Simulation summary

Re3P2S3 (P-62m) by PET-OMAD-S (machine-learned potential) -> E$_{form}$ -0.02 eV/atom
InGaSe$_2$, sheet by optB88-vdW -> theoretical E$_{gap}$ 1.65 eV
HfZrSn$_2$Se$_8$, sheet by PBEsol -> a 7.408 Å, b lattice parameter 13.34 Å, average nearest-neighbor distance 2.675 Å, thickness d from the bottommost to the topmost atom 3.190 Å
BiSbSeTe2, sheet by PBE -> ionisation energy 5.10 eV
cubic NiAgCuAl (F$\bar{4}$3m) by PBE -> E$_{form}$ -0.07 eV/atom
Ga2AlInSb4 (Pmm2), +3% uniaxial strain along [010] by PET-OMat-S (machine-learned potential) -> volume 32.1 Å³/atom
In2NP (P3m1) by PBEsol -> volume 20.1 Å³/atom
tetragonal HfZr$_3$O$_8$ (P$\bar{4}$m2), (001) biaxial strain, ε = -1.5% by PBEsol -> ε$_⊥$ (normal to the (001) plane) 0.699 %
orthorhombic HfMoN$_2$ (Imm2) by PBEsol -> theoretical E$_{gap}$ 0.00 eV
antifluorite Mg$_2$C by PET-MAD-S 1.6 (machine-learned potential) -> K$_0$ 91 GPa [experiment: bulk modulus = 87 GPa (cubic)]
TaTiSi2 (Cmmm), -0.8% biaxial strain in the (010) plane by LDA -> distance from Si to its farthest first-shell neighbor 2.939 Å, ε$_⊥$ (normal to the (010) plane) 0.656 %
rhombohedral Hg$_4$ZnSe$_5$ (R3m), -2% strain applied along the [0001] axis by PBEsol -> a 4.297 Å, c-axis length 51.49 Å, crystal density 7.637 g/cm3, average nearest-neighbor distance 2.584 Å, shortest Zn–neighbor distance in the first coordination shell 2.429 Å, distance from Zn to its farthest first-shell neighbor 2.552 Å
tetragonal TiTaRu$_2$ (P4/mmm), +2% strain applied along the [001] axis by PET-OMat-S (machine-learned potential) -> E(ε) − E(0) 2.727 meV atom⁻¹, σ$_{uniaxial}$ (tensile > 0) 3.036 GPa
tetragonal PbHfO$_2$S (P4/mmm), external pressure of 10 GPa by PBEsol -> volume 16.0 Å³/atom
rhombohedral KYS$_2$ (R$\bar{3}$m), +1% strain applied along the [11$\bar{2}$0] axis by r2SCAN -> volume 26.0 Å³/atom [experiment: unstrained KYS2 (R-3m): volume = 25.54 Å³/atom (293 K, diffraction)]
tetragonal Y$_2$TaNbO$_8$ (P$\bar{4}$m2), (100) biaxial strain, ε = -1.5% by PET-MAD-S 1.6 (machine-learned potential) -> volume 14.4 Å³/atom
tetragonal Ce$_2$AuO$_4$ (I4/mmm) by SevenNet-l3i5 (machine-learned potential) -> arithmetic mean of the Voigt and Reuss shear moduli 29.51 GPa, isotropic Young's modulus in the Voigt–Reuss–Hill (VRH) scheme 83.08 GPa, single-crystal elastic constant C11 327.3 GPa, single-crystal elastic constant C12 191.4 GPa, single-crystal elastic constant C13 68.01 GPa, single-crystal elastic constant C33 173.1 GPa
GeSiO4 (P21212) by PBEsol (remark: without LO-TO splitting) -> maximum zone-center phonon frequency (no LO-TO splitting) 840 cm^-1
orthorhombic Ru$_2$MoSi$_6$ (Immm) by PBE -> electronic DOS in a window of about ±0.2 eV centered on the Fermi energy 0.261 states/eV per atom
hexagonal CaCdAl (P$\bar{6}$2m) by MACE-MPA-0 (machine-learned potential) (remark: without LO-TO splitting) -> maximum zone-center phonon frequency (no LO-TO splitting) 222 cm^-1
monoclinic Au$_5$Ag (P2/m), (001) biaxial strain, ε = -1.2% by PBE -> distance from Ag to its farthest first-shell neighbor 2.955 Å, ε$_⊥$ (normal to the (001) plane) 1.619 %
TiMoNb3Ru5 (Pm), +3% uniaxial strain along [100] by MACE-MPA-0 (machine-learned potential) -> volume 15.6 Å³/atom
CuInS$_2$, sheet by PBE -> ionisation energy 5.67 eV
SrCa2V2O8 (R-3m) by PBE+U -> magnetic moment per atom 0.00 Bohr magnetons per atom